{"compound": "ordered ScSe₀.₂Te₀.₈", "space_group": "R3̄m", "method": "DFT (r2SCAN)", "bulk elastic modulus [GPa]": 70}
{"compound": "Co2Pd2Ni", "space_group": "I4mm", "method": "DFT (LDA)", "remark": "doubtful", "magnetocrystalline anisotropy K per atom (K > 0 for an easy axis) [meV per atom]": -0.059, "magnetocrystalline anisotropy constant K (K > 0 for an easy axis) [MJ/m³]": -0.805}
{"compound": "SnPb₄S₂Te₃", "space_group": "I4mm", "system": "(001) biaxial strain, ε∥ = +1.6%, ε⊥ = 0", "method": "PET-OMAD-S (machine-learned potential)", "energy relative to the unstrained structure [meV per atom]": 5.669, "half-trace of the in-plane stress tensor (compression negative) [GPa]": 1.802}
{"compound": "Rb₃NbSe₂Te₂", "space_group": "Fmm2", "method": "r2SCAN+rVV10+SOC", "cell volume per atom [Å³ per atom]": 38.9}
{"compound": "Ge₇Se₆Te", "space_group": "C2/m", "method": "DFT (r2SCAN)", "ΔHf [eV per atom]": -0.11}
{"compound": "Sc3Ni2Ag", "space_group": "P4/mmm", "system": "+1.2% biaxial strain in the (100) plane", "method": "DFT (r2SCAN)", "DOS near EF (about ±0.2 eV) [states/eV per atom]": 0.690, "energy relative to the unstrained structure [meV per atom]": 1.921, "half-trace of the in-plane stress tensor (compression negative) [GPa]": 1.676}
{"compound": "SrBi₂O₄", "space_group": "C2/m", "system": "-1% (100) biaxial strain", "method": "BLYP+D3", "hole effective mass (harmonic mean over directions) [m_e]": 1.984}
{"compound": "CdPbCu₄O₆", "space_group": "Pmm2", "method": "DFT-PBEsol", "computed band-gap energy [eV]": 0.00}
{"compound": "Y₄Hf₃Ge₃O₁₈", "space_group": "Cm", "method": "DFT-PBEsol", "remark": "doubtful", "effective mass of electrons [m_e]": 0.67}
{"compound": "C₆H₅BrN₂", "space_group": "P1̄", "method": "rVV10", "remark": "doubtful", "hole effective mass (harmonic mean over directions) [m_e]": 3.588}
{"compound": "Ba₂Sc₂O₅", "space_group": "P4/mmm", "method": "hybrid DFT (HSE06)", "computed band-gap energy [eV]": 2.98}
{"compound": "CrFeSi₂", "space_group": "Fm3̄m", "method": "PET-OMat-S (machine-learned potential)", "remark": "without LO-TO splitting", "top zone-centre optical mode [cm^-1]": 315}
{"compound": "carbon dioxide", "space_group": "Pbcn", "system": "under 1 GPa pressure", "experimental value": "CO2 (Pa-3) at ambient pressure: volume = 14.82 Å³/atom (150 K, diffraction)", "method": "r2SCAN+D3(BJ)", "cell volume per atom [Å³ per atom]": 13.1}
{"compound": "Hf₅Ga₂Si₃", "space_group": "R3̄m", "method": "MACE-MPA-0 (machine-learned potential)", "ΔHf [eV per atom]": -0.42}
{"compound": "Ga₂In₂B₂AsSb₅", "space_group": "Pmm2", "system": "under 3 GPa pressure", "method": "DFT (r2SCAN)", "cell volume per atom [Å³ per atom]": 24.7}
{"compound": "double perovskite Ba₂GdSbO₆", "method": "hybrid DFT (HSE06)", "remark": "doubtful", "hole effective mass (harmonic mean over directions) [m_e]": 1.471}